crystal  symmetry  theory  remark  result  lab value
Ba-I  -  optB86b-vdW  -  volume 58.6 Å³ per atom  volume 63.44 Å³/atom (300 K, diffraction)
ZrCl3  P63/mcm  optB86b-vdW  -  spin moment of Zr 0.00 μB  -
TiS3  P21/m  r²SCAN+D4  -  energy of formation -1.16 eV per atom  -
BaPd(IO3)4  P1  HSE06+D3  -  volume 15.9 Å³ per atom  volume 16.60 Å³/atom (293 K, diffraction)
Ba2B6O9(OH)4  P21  DFT (LDA)  -  lattice constant a 6.663 Å; lattice constant b 8.602 Å; lattice constant c 8.294 Å; cell angle β 100.71 degrees  -
zinc-blende GaN  -  PBE0  -  energy of formation -0.56 eV per atom  GaN (P63mc): formation enthalpy -100 kJ/mol, or -0.54 eV/atom
cubic SrF2  Fm-3m  AM05  -  lattice constant a 5.795 Å  a = 5.8 Å (300 K)
CrB-type YSi  Cmcm  rVV10  -  energy of formation -0.77 eV per atom  formation enthalpy -135 kJ/mol (298 K)
ottemannite Sn2S3  -  MACE-MPA-0 (a learned potential that was trained on PBE), at its own relaxed structure and not DFT's  -  energy of formation -0.41 eV per atom  formation enthalpy -263.6 kJ/mol (orthorhombic, 298 K)
K2Mg(CO3)2  R-3m  AM05  -  bulk modulus 49 GPa  bulk modulus 57 GPa (single crystal, synchrotron single-crystal XRD in a diamond-anvil cell)
Ni  Fm-3m  DFT (LDA)  -  volume 10.0 Å³ per atom  volume 10.94 Å³/atom (diffraction)
β-Cs2SO4  -  r²SCAN0  -  highest phonon at Γ with LO-TO splitting 1207 cm⁻¹  -
infinite-layer LaNiO2  -  r²SCAN+D4  -  isotropic shear modulus 74.9 GPa; isotropic Young's modulus 195 GPa; isotropic Poisson's ratio 0.300; elastic constant C11 328 GPa; elastic constant C12 143 GPa; elastic constant C13 70.4 GPa  -
NaCeP2Se6  P21/c  PBE0  -  volume 26.5 Å³ per atom  volume 25.52 Å³/atom (293 K, diffraction)
CsErZnTe3  Cmcm  DFT-r2SCAN  4f levels left out  calculated band gap 1.77 eV  band gap 2.12 eV (approximate value)
Mo3Sb7  Im-3m  DFT-r2SCAN  -  lattice constant a 9.620 Å  a = 9.591 Å (Ir3Ge7 type)